According to HSE, α-aluminum hydride has a calculated band gap of 3.52 eV. Experiment gives AlH3 (R-3c) an optical gap of 3.72 eV (powder, UV-vis diffuse reflectance absorption edge).
According to r²SCAN, EuIr4B4 (P42/n) has a calculated band gap of 0.00 eV.
According to GGA-PBEsol, NaAgF4 (I4/mcm) has a calculated band gap of 1.54 eV.
At the HSE level, LiAlH4 (Cc) shows a calculated band gap of 6.65 eV.
At the HSE06+D3 level, (C2H8N)2(Br2)Br2 (C2/m) shows a calculated band gap of 3.35 eV.
According to HSE, V2SCl2 (R3m) has a calculated band gap of 3.66 eV.
At the an optimally tuned hybrid with spin-orbit coupling level, rubidium hexafluorotantalate (Fm-3m) shows a calculated band gap of 12.82 eV.
According to GGA-PBE, La3US4 (Cmmm) has a calculated band gap of 0.00 eV.
At the HSE level, tribarium tungstate (Fm-3m) shows a calculated band gap of 4.09 eV.
At the r²SCAN level, K3MnSbCO3 (P21) shows a calculated band gap of 1.31 eV.
According to HSE06+D3, K2LaBiTe4 (R-3m) has a calculated band gap of 1.71 eV.
According to r2SCANh, LaAgO2 (Pnnm) has a calculated band gap of 3.09 eV.
According to GW (G0W0 from r2SCAN), KSc2InSe4 (P2/m) (start: r²SCAN) has a calculated band gap of 1.63 eV.
At the r²SCAN level, Ag3CuF6 (P21/c) shows a calculated band gap of 0.66 eV.
According to r²SCAN, SrCdGe (P63/mmc) (spin polarisation off) has a calculated band gap of 0.00 eV.
According to r2SCAN+rVV10, Hg3AsSe4Br (P63mc) has a calculated band gap of 1.43 eV. Measurements on Hg3AsSe4Br (P63mc) find an optical gap of 2.1 eV (taken as an indirect gap, at an unstated temperature, from a Tauc plot of absorption, on a single crystal).
At the r2SCAN+U level, FePt3O6 (Cmmm) shows a calculated band gap of 0.51 eV.
At the HSE level, KLuNb2O7 (I-4m2) shows a calculated band gap of 3.01 eV.
According to r2SCAN+rVV10, Be11SiB2C4 (Pmmn) has a calculated band gap of 0.41 eV.
At the HSE level, LiHB2O4 (Pc) shows a calculated band gap of 8.72 eV.
At the HSE level, stannite copper manganese tin sulfide (I-42m) shows a calculated band gap of 1.29 eV. Experiment gives it a band gap of 1.59 eV (stannite, direct).
At the HSEsol level, KPdAs3 (Cmcm) shows a calculated band gap of 0.79 eV.
According to GGA-PBE, Ba2SbH (I-42d) has a calculated band gap of 0.34 eV.
According to HSE, K2BaPtSe5 (P21/m) has a calculated band gap of 1.84 eV.